A two-dimensional structure of sodium hexachloroniobate(V) (+3% biaxial strain in its plane) was studied in GGA-PBEsol, where its ionization potential (IP) equals 7.71 eV.
hexagonal tungsten monocarbide (+3% biaxial strain in the (0001) plane) was studied in GGA-PBEsol, where its N(E) within ~0.2 eV of E_F equals 0.174 states/eV per atom, its mean carrier speed at the Fermi energy equals 4.939 10⁵ m/s, its strain energy equals 49.44 meV per atom and its mean in-plane normal stress in the tension-positive convention equals 23.80 GPa.
Within GGA-PBE, PdNi7 (Pmmm) (-0.75% biaxial strain in the (001) plane) is found to have a magnetic moment of 0.59 μ_B/atom.
Within AM05, lanthanum scandium oxide (No. 156) is found to have a computed min. direct gap of 3.783 eV. Experiment gives LaScO3 (Pnma) a band gap of 6.0 eV (onset of optical conductivity).
In2AlBAs4 (No. 8) was studied in PET-OMAD-S (machine-learned potential), where its mean atomic volume equals 22.8 Å³ per atom.
Within GGA-PBE, alpha-Al2O3 (R-3c) is found to have a mean atomic volume of 8.8 Å³ per atom. Experimentally, it has a volume of 8.48 Å³/atom (diffraction).
the zinc indium gallium oxide Zn2InGaO5 (No. 194) (+4.5% biaxial strain in the (0001) plane) was studied in GGA-PBE, where its lattice parameter a equals 3.502 Å, its c equals 21.78 Å, its mass per unit volume equals 5.676 g cm⁻³, its mean NN distance equals 2.003 Å, its shortest Zn–neighbor distance in the first coordination shell equals 1.981 Å and its longest Zn bond length in the first coordination shell equals 2.083 Å. As measured, unstrained Zn2InGaO5 (P63/mmc) has a = 3.291, c = 22.485 Å (single crystal, single-crystal XRD).
SnGe2SiO8 (No. 12) (-1% uniaxial strain along [001]) was studied in HSE06@PBE, where its computed min. direct gap equals 3.742 eV.
Within RPBE, the scandium gallium oxide ScGaO3 (No. 8) is found to have a computed min. direct gap of 2.872 eV.
TiVGe2Si2 (No. 22) (on the lattice of TiTaGe2Si2) was studied in r²SCAN, where its mean NN distance equals 2.588 Å and its mean V-site bond distance (CN = 10) equals 2.738 Å.
Within GGA-PBEsol, rutile GeO2 (P42/mnm) (-1.2% biaxial strain in the (001) plane) is found to have a minimum optical phonon frequency ω_min at the Γ point (imaginary modes negative) of 147.5 cm⁻¹, a ⟨ε_∞⟩ of 4.359 and a n_avg (long-wavelength limit, mean over directions) of 2.088. When unstrained GeO2 (P42/mnm) is measured, the electronic permittivity is 4.1 (in the basal plane). When unstrained GeO2 (tetragonal, rutile, P42/mnm) is measured, the refractive index is 2.05.
Within PBE+D3(BJ), AlSn intermetallic (No. 12) is found to have a N(E) within ~0.2 eV of E_F of 0.511 states/eV per atom.
GaBP2 (P-4m2) (on the lattice of InBP2) was studied in GGA-PBE, where its modulus of rigidity (Hill average) equals 65.17 GPa, its VRH Young's modulus equals 142.9 GPa, its elastic stiffness c11 equals 160.6 GPa, its elastic stiffness c12 equals 4.60 GPa and its elastic stiffness c13 equals 11.88 GPa.
Within RPBE, face-centered cubic cobalt metal is found to have a N(E) within ~0.2 eV of E_F of 1.188 states/eV per atom, a mean carrier speed at the Fermi energy of 3.705 10⁵ m/s, a spin polarization around the Fermi energy of -74.53 % and a maximum site-projected spin moment of 1.802 μ_B. As measured, Co (cubic close-packed (fcc), nanocrystalline, Fm-3m) has an ordered moment of 1.8 μB (film, 21.6 nm, for Co, 300 K, SQUID magnetometry).
Within PET-OMat-S+D3(BJ) (machine-learned potential), 3R-moly disulfide (No. 160) (+3.6% uniaxial strain along [11-20]) is found to have a strain energy of 12.08 meV per atom and a stress along the uniaxial loading direction (positive for tension) of 6.072 GPa.
barium zirconium trisilicate (No. 188) (-3% biaxial strain in the (0001) plane) was studied in HSE, where its computed min. direct gap equals 6.716 eV.